ordered Si<sub>1.5</sub>Ge<sub>0.5</sub>C (space group No. 4), Ge<sub>Si</sub><sup>0</sup> (site 2 of 3), periodic cell with 24 atoms
functional: r2SCAN
density of states N(E) averaged over approximately E<sub>F</sub> ± 0.4 eV: 0.102 states/eV per atom

karrooite (MgTi<sub>2</sub>O<sub>5</sub>)
functional: PBE
atomic volume: 11.7 Å³/atom
observed: volume = 11.37 Å³/atom (diffraction)

(001) η-AuSn<sub>4</sub> surface (space group No. 68), 12.9 Å slab
functional: PBEsol
density of states N(E) averaged over approximately E<sub>F</sub> ± 0.2 eV: 0.485 states/eV per atom

(110) MnRh surface (space group No. 221), 16.7 Å slab
functional: SevenNet-0 (machine-learned potential)
surface formation energy: 1.51 J/m2

(100) CsLiTeO<sub>4</sub> surface (space group No. 82), 6.0 Å slab
functional: PBE+D3(BJ)
remark: doubtful: it includes the strain energy of another functional's geometry
surface formation energy: 0.32 J/m2

(10-10) BaTaS<sub>3</sub> surface (space group No. 194), 5.9 Å slab
functional: PBE
calculated E<sub>gap</sub>: 0.00 eV

B20 NiSi (space group P213), (001) surface, 4.5 Å film
functional: PBEsol
remark: doubtful: it includes the strain energy of another functional's geometry
surface formation energy: 1.24 J/m2

BaPbZr<sub>2</sub>O<sub>6</sub> (space group No. 25), Sr<sub>Ba</sub>, 1/4 substitution
functional: LDA
remark: doubtful: it includes the strain energy of another functional's geometry
substitutional energy: 0.16 eV

SnPS3 (space group R-3)
functional: rev-vdW-DF2
remark: doubtful: differences from other cells or methods may come from unequal k-meshes, smearings or other settings
directional harmonic mean hole mass ⟨1/m<sub>h</sub>*⟩⁻¹: 0.706 m_0

(110) anatase TiO<sub>2</sub> surface (space group No. 141), 5.4 Å slab
functional: WC
calculated minimum direct energy gap: 2.828 eV
observed: bulk TiO2 (anatase, I41/amd): smallest direct gap = 3.98 eV (experiment quoted from earlier work)

Si<sub>6</sub>C<sub>5</sub>Ge (space group No. 8)
functional: PBEsol
density of states N(E) averaged over approximately E<sub>F</sub> ± 0.4 eV: 0.087 states/eV per atom

ordered AlTe<sub>0.5</sub>Se<sub>0.5</sub> (space group No. 160), Al<sub>i</sub><sup>0</sup>, 28-atom supercell, elemental reference states
functional: PET-OMat-S+D3(BJ) (machine-learned potential)
E<sub>f</sub>: 1.31 eV

cubic InN
functional: GFN1-xTB (tight binding)
bulk elastic modulus: 78 GPa
observed: InN (wurtzite, P63mc): bulk modulus = 139 GPa (X-ray)

(010) ordered PtS<sub>0.5</sub>Se<sub>1.5</sub> surface (space group No. 8), 7.4 Å slab
functional: PBEsol
average nearest-neighbour interatomic distance: 2.380 Å
height difference between the highest and lowest nuclei in the film: 5.809 Å
closest atom–atom distance: 2.261 Å

Bi<sub>2</sub>Te<sub>3</sub> (space group No. 166), free-standing 2D crystal, 3-layer
functional: LDA
electron affinity χ: 4.80 eV
observed: Bi2Te3 (R-3m): electron affinity = 5.2 eV

Ba<sub>3</sub>Sr<sub>3</sub>PbSnO<sub>2</sub> (space group No. 115)
functional: PBE+D3
atomic volume: 30.3 Å³/atom

(11-20) ordered Zn<sub>0.5</sub>Cd<sub>0.5</sub>Se surface (space group No. 160), 6.2 Å slab
functional: PBEsol
E<sub>vac</sub> − E<sub>VBM</sub>: 5.65 eV

B6N3Sb2P (space group P31m)
functional: PET-OMAD-S (machine-learned potential)
atomic volume: 10.6 Å³/atom

Cs2SnI6 (space group Fm-3m), neutral I vacancy, 36-atom cell, from the pure elements
functional: r2SCAN
E<sub>f</sub>: 0.94 eV

(11-20) GaAlO<sub>3</sub> surface (space group No. 148), 7.4 Å slab
functional: PBE
surface formation energy: 1.51 J/m2

(010) PtPdGeSi surface (space group No. 26), 18.3 Å slab
functional: revPBE
work function: 4.00 eV

La2Y2Lu2O9 (space group P3m1), Cl substituting for O (next to 3 La and 1 Lu), 1 in 27
functional: PBE
total spin magnetic moment of the cell: 1 μ_B
largest local spin magnetic moment μ<sub>spin</sub>: 0.077 μ_B

ordered PtSe<sub>0.25</sub>S<sub>1.75</sub> (space group No. 156), free-standing 2D crystal, 1-layer
functional: PBE
calculated E<sub>gap</sub>: 1.69 eV

(0001) rh-In<sub>2</sub>O<sub>3</sub> surface, 9.7 Å slab
functional: PBE+D3
electron affinity χ: 5.11 eV
observed: In2O3 (Ia-3): electron affinity = 4.5 eV